{"compound": "α-Bi₂O₃", "space_group": "No. 14", "method": "DFT-r2SCAN", "cell volume per atom [Å³ per atom]": 16.7, "experiment": "volume 16.51 Å³/atom (diffraction)"}
{"compound": "barium molybdenum oxide Ba₃Mo₂O₇", "space_group": "No. 139", "method": "r2SCAN+U", "formation energy per atom [eV atom⁻¹]": -2.71}
{"compound": "Ca4HfAs4", "space_group": "R-3m", "method": "DFT-r2SCAN", "cell volume per atom [Å³ per atom]": 26.2}
{"compound": "Li₂Be₂MnAl₂O₇", "space_group": "No. 156", "method": "r2SCAN+U", "shear modulus G [GPa]": 107, "E [GPa]": 263}
{"compound": "Al₃SbTe₃", "space_group": "No. 160", "method": "diffusion Monte Carlo on cohesion (with LDA's fixed nodes)", "diffusion Monte Carlo cohesive energy [eV atom⁻¹]": 3.37}
{"compound": "cadmium zinc oxide Cd₂Zn₃O₅", "space_group": "No. 4", "method": "DFT-r2SCAN", "calculated E_g^dir [eV]": 0.60, "experiment": "Cd0.4Zn0.6O (alloy, wurtzite, P63mc): optical gap 2.95 eV (direct, electrodeposited polycrystalline film, optical transmission)"}
{"compound": "Co₃RhBi₄ intermetallic", "space_group": "No. 164", "method": "DFT-r2SCAN", "formation energy per atom [eV atom⁻¹]": 0.15}
{"compound": "neodymium titanium telluride NdTiTe₃", "space_group": "No. 12", "method": "HSE06+D3", "cell volume per atom [Å³ per atom]": 27.4}